{"formula": "CsBa2O6At", "sg": "R-3, #148", "xc": "DFT-r2SCAN", "ρ [g cm⁻³]": 5.989, "nearest-neighbor distance averaged over all atoms [Å]": 2.222, "lattice parameter along the a axis [Å]": 6.713, "lattice constant c [Å]": 15.21, "average nearest-neighbor distance at the 6-coordinate Cs site [Å]": 2.920}
{"formula": "BeCd3S4", "sg": "P-43m, #215", "xc": "DFT-r2SCAN", "ρ [g cm⁻³]": 4.450, "nearest-neighbor distance averaged over all atoms [Å]": 2.298, "lattice parameter along the a axis [Å]": 5.615, "average nearest-neighbor distance at the 4-coordinate Cd site [Å]": 2.537}
{"formula": "CaZr2Ru2", "sg": "I4/mmm", "xc": "DFT-r2SCAN", "ρ [g cm⁻³]": 6.402, "nearest-neighbor distance averaged over all atoms [Å]": 2.770, "lattice parameter along the a axis [Å]": 4.430, "lattice constant c [Å]": 11.23, "average nearest-neighbor distance at the 5-coordinate Ru site [Å]": 2.665}
{"formula": "ZrAg4", "sg": "I4/m, #87", "xc": "DFT-r2SCAN", "ρ [g cm⁻³]": 9.663, "nearest-neighbor distance averaged over all atoms [Å]": 2.913, "mean Zr–neighbor distance (12 nearest neighbors) [Å]": 2.938}
{"formula": "SnCSi6", "sg": "Cm, #8", "xc": "DFT-r2SCAN", "ρ [g cm⁻³]": 3.301, "nearest-neighbor distance averaged over all atoms [Å]": 2.166, "lattice parameter along the a axis [Å]": 12.55, "b lattice parameter [Å]": 3.731, "lattice constant c [Å]": 6.528, "β angle of the conventional unit cell [degrees]": 99.86}
{"formula": "double perovskite Ba2ScTaO6", "sg": "Fm-3m", "experiment": "a = 8.226 Å (powder, synchrotron X-ray diffraction)", "xc": "DFT-PBEsol", "ρ [g cm⁻³]": 7.211, "nearest-neighbor distance averaged over all atoms [Å]": 2.185, "lattice parameter along the a axis [Å]": 8.191, "average nearest-neighbor distance at the 8-coordinate Ba site [Å]": 2.896}
{"formula": "Cd4Zn2Se3STe2", "sg": "C2", "xc": "DFT-HSE06", "ρ [g cm⁻³]": 5.417, "nearest-neighbor distance averaged over all atoms [Å]": 2.571, "lattice parameter along the a axis [Å]": 6.079, "b lattice parameter [Å]": 18.33, "lattice constant c [Å]": 6.078, "β angle of the conventional unit cell [degrees]": 90.20}
{"formula": "TiNb2Si2C5", "sg": "P3m1, #156", "xc": "DFT-r2SCAN", "ρ [g cm⁻³]": 4.684, "nearest-neighbor distance averaged over all atoms [Å]": 1.977, "lattice parameter along the a axis [Å]": 3.240, "lattice constant c [Å]": 13.64, "average nearest-neighbor distance at the 4-coordinate Ti site [Å]": 2.022}
{"formula": "Hf2GaGe3", "sg": "R-3m, #166", "xc": "DFT-r2SCAN", "ρ [g cm⁻³]": 10.02, "nearest-neighbor distance averaged over all atoms [Å]": 2.684, "lattice parameter along the a axis [Å]": 5.517, "lattice constant c [Å]": 12.16, "average nearest-neighbor distance at the 6-coordinate Ge site [Å]": 2.698}
{"formula": "Cd5OTe4", "sg": "I-4m2, #119", "xc": "DFT-HSE06", "ρ [g cm⁻³]": 5.999, "nearest-neighbor distance averaged over all atoms [Å]": 2.670, "lattice parameter along the a axis [Å]": 4.475, "lattice constant c [Å]": 30.09, "average nearest-neighbor distance at the 4-coordinate Te site [Å]": 2.820}
{"formula": "Ni2Ga2Sn", "sg": "P-3m1, #164", "xc": "DFT-r2SCAN", "ρ [g cm⁻³]": 8.220, "nearest-neighbor distance averaged over all atoms [Å]": 2.412, "lattice parameter along the a axis [Å]": 4.233, "lattice constant c [Å]": 4.888, "average nearest-neighbor distance at the 7-coordinate Ni site [Å]": 2.552}
{"formula": "Hf3TaAs", "sg": "Pm-3m, #221", "xc": "DFT-r2SCAN", "ρ [g cm⁻³]": 11.41, "nearest-neighbor distance averaged over all atoms [Å]": 2.634, "lattice parameter along the a axis [Å]": 4.866, "average nearest-neighbor distance at the 6-coordinate As site [Å]": 2.433}